compound & space group & system & functional & remark & result & observed \\
\hline
L12 Ni3Fe & - & (111) facet, film thickness 6.0 Å & MEAM (force field) & - & E_surf 1.92 J m-2 & - \\
trigonal TiO2 & P3_121, no. 152 & P_O, on 1 of 18 sublattice sites & PBE & - & total magnetization of the cell 1 Bohr magnetons; largest atomic spin magnetic moment 0.392 Bohr magnetons & - \\
rhombohedral NiBr2 & R-3m, no. 166 & - & LDA (VWN) & - & largest atomic spin magnetic moment 1.339 Bohr magnetons & ordered moment 2 μB (CdCl2 type, for Ni) \\
B20 NiSi & P2_13, no. 198 & - & r2SCAN & doubtful: it includes the strain energy of another functional's geometry & ΔEf -0.36 eV/atom & NiSi (Pnma): formation enthalpy -86.3 kJ/mol \\